Crystal	Space group	Case	measured	Functional	Remark	Result
TiCrNiAl	F-43m	uniaxial [001] strain of +1.2%	-	r²SCAN	-	maximum spin magnetic moment on a single atom 3.589 μB; ΔE vs. the undeformed cell 0.549 meV per atom; uniaxial normal stress (compression negative) 1.037 GPa
scandia	Immm	-	Sc2O3 (Ia-3): band gap = 6.0 eV (approximate)	vdW-DF3-opt2	-	calculated band gap E_g 3.29 eV
V3Mo3Ge2	R32	-	-	HSE	-	formation energy -0.40 eV/atom
zincblende magnesium selenide	-	-0.75% biaxial strain parallel to (110)	unstrained MgSe (zinc blende, F-43m): band gap = 4.05 eV (300 K)	PBE0	-	calculated band gap E_g 4.29 eV
Ru2Cu3	I4/mmm	-	-	rev-vdW-DF2	-	N(E) within ~0.2 eV of E_F 1.101 states/eV per atom
ZrNb	P4/nmm	-	-	PET-OMAD-S (machine-learned potential)	-	V/N 19.8 Å^3/atom
Ta3Nb5Pt2	Amm2	+2.4% shear strain between [010] and [100]	-	GGA-PBEsol	without LO-TO splitting	highest Γ-point phonon frequency 234 cm⁻¹
Na2MoBr6	R-3	-	-	rVV10	without LO-TO splitting	highest Γ-point phonon frequency 220 cm⁻¹
TiAl3	P63/mmc	-	TiAl3 (tI8, I4/mmm): shear modulus = 93 GPa (polycrystal, average of single-crystal constants); TiAl3 (I4/mmm): Young's modulus = 215 GPa, Poisson's ratio = 0.196 (ultrasonic pulse echo)	GGA-PBEsol	-	N(E) within ~0.2 eV of E_F 0.616 states/eV per atom; G_Hill 72.84 GPa; polycrystalline Young's modulus (Hill) 178.9 GPa; total energy with respect to the I4/mmm structure 79.03 meV per atom; ν_VRH 0.228; aggregate compressional wave velocity V_P 7.744 km/s
CH3Cl	Cmc21	-	-	HSE06+D3	-	a 6.382 angstrom; b-axis lattice constant 5.084 angstrom; lattice parameter c 7.552 angstrom; volumetric mass density 1.369 g/cc; average nearest-neighbor distance 1.224 angstrom; smallest first-neighbour distance of chlorine 1.774 angstrom
wurtzite InP	P63mc	-0.8% uniaxial strain along [11-20]	unstrained InP (F-43m): volume = 25.03 Å³/atom (diffraction)	Vashishta (force field)	-	V/N 25.7 Å^3/atom
Cd4HgS5	I-4m2	-	-	r²SCAN	-	softest optical mode frequency at q = 0 (negative if unstable) 26.13 cm⁻¹
CaSc2ZrO6	R3	+1.2% shear strain between [11-20] and [0001]	-	r2SCAN0	-	calculated band gap E_g 7.26 eV
AlBN2	Cm	+1% biaxial strain in the (010) plane	-	HSE12	-	calculated band gap E_g 3.92 eV
Ti2Co3NiAl6	I4mm	-	-	PET-OMAD-S (machine-learned potential)	-	V/N 12.8 Å^3/atom
CsK2RhCl6	R-3	at 6 GPa	-	HSE	without LO-TO splitting	highest Γ-point phonon frequency 327 cm⁻¹
ScPb	Cmcm	-	-	r²SCAN	without LO-TO splitting	highest Γ-point phonon frequency 202 cm⁻¹
Pb4Sn2S2TeSe3	C2	-	-	PET-OMat-S (machine-learned potential)	-	formation energy -0.48 eV/atom
hexagonal cesium magnesium trichloride	P63/mmc	-	band gap = 8.5 eV	optB88-vdW	-	calculated direct gap E_g,dir 5.249 eV
LiCd2AlO4	I-42m	-	-	r2SCAN+D3(BJ)-ATM	doubtful: it includes the strain energy of another functional's geometry	formation energy -2.03 eV/atom
RbCdP	P-6m2	-	-	PBEsol+D3(BJ)	-	calculated direct gap E_g,dir 0.441 eV
Pb2Zn2S3Se	P3m1	-	-	HSE	-	volumetric mass density 5.404 g/cc; average nearest-neighbor distance 2.504 angstrom; a 4.005 angstrom; lattice parameter c 15.94 angstrom; mean bond length between the Pb site and its 4 nearest neighbours 2.887 angstrom
TiSiSb	P4/nmm	-	-	GGA-PBEsol	-	ρλ figure of merit for basal-plane transport 12.53 10⁻¹⁶ Ω m²; ρλ along the c-axis 38.72 10⁻¹⁶ Ω m²; ν_VRH 0.178; aggregate compressional wave velocity V_P 6.363 km/s; polycrystalline shear wave velocity 3.982 km/s; Debye temperature from elastic constants 503.0 K
YInN2	I-42d	-	-	GGA-PBEsol	-	ε_s 12.1
MgScB4	Pmma	2/2 SL	-	r2SCAN+D3(BJ)	-	N(E) within ~0.4 eV of E_F 0.162 states/eV per atom
AlGa4N5	I4/m	-	-	rev-vdW-DF2	doubtful: it includes the strain energy of another functional's geometry	formation energy -0.37 eV/atom
Ti3MoCu2	P-3m1	-	-	EAM (force field)	-	G_Hill 42.69 GPa; polycrystalline Young's modulus (Hill) 113.7 GPa; elastic constant C11 191.9 GPa; elastic constant C12 85.25 GPa; elastic constant C13 60.03 GPa; elastic constant C33 220.1 GPa
Cd2Zn2STe3	P3m1	-	-	PET-OMAD-S (machine-learned potential)	-	formation energy -0.39 eV/atom
Sr2LaNi	P4mm	on the lattice of Ca2LaNi	-	r²SCAN	-	ρλ figure of merit for basal-plane transport 18.34 10⁻¹⁶ Ω m²; ρλ along the c-axis 27.59 10⁻¹⁶ Ω m²
Zr2Ni2Sn	Cmmm	+0.75% biaxial strain parallel to (010)	unstrained Zr2Ni2Sn (P4/mbm): volume = 17.05 Å³/atom (diffraction)	r2SCAN+SOC	-	V/N 17.7 Å^3/atom
KNaLiVSe4	I-4	-	-	HSE	-	calculated band gap E_g 1.99 eV
Mo2Si3C5	R3m	-1.5% uniaxial deformation along [0001], cell otherwise fixed	-	HSE	-	calculated band gap E_g 0.00 eV